First-principles data

As measured, TaSe2 (P63/mmc) has a volume of 21.75 Å³/atom (diffraction). When 6R-tantalum(IV) selenide is calculated with r²SCAN+rVV10, the mean atomic volume is 22.2 A^3/atom.

We ran r²SCAN on PrYPd2 in Pmmn, No. 59 and found that its mean atomic volume is 23.6 A^3/atom.

When RaBaO2 in P-3m1, No. 164 is calculated with LDA, the mean atomic volume is 21.1 A^3/atom.

In experiments on Cu2HfTe3 (C2/m), the volume is 24.42 Å³/atom (diffraction). We ran r²SCAN+rVV10 on Cu2HfTe3 in C2/m, No. 12 and found that its mean atomic volume is 24.5 A^3/atom.

When D019 lanthanum trialuminide is calculated with r²SCAN, the mean atomic volume is 22.4 A^3/atom.

When ZnAlF5 in Cmcm, No. 63 is calculated with r²SCAN, the mean atomic volume is 11.4 A^3/atom.

We ran r²SCAN on CaAlSi in P6_3/mmc, No. 194 and found that its mean atomic volume is 22.3 A^3/atom.

We ran PBEsol on La3Au4Ge4 in Pmmn and found that its mean atomic volume is 22.1 A^3/atom.

When NaLiZnS2 in P3m1, No. 156 is calculated with r²SCAN, the mean atomic volume is 18.2 A^3/atom.

When CsPdSi in C2/m is calculated with r²SCAN, the mean atomic volume is 39.6 A^3/atom.

When YNb2CN2 in P-3m1, No. 164 is calculated with PBE, the mean atomic volume is 12.1 A^3/atom.

When ZrPd5Ga2 in I4/mmm, No. 139 is calculated with r²SCAN, the mean atomic volume is 15.2 A^3/atom.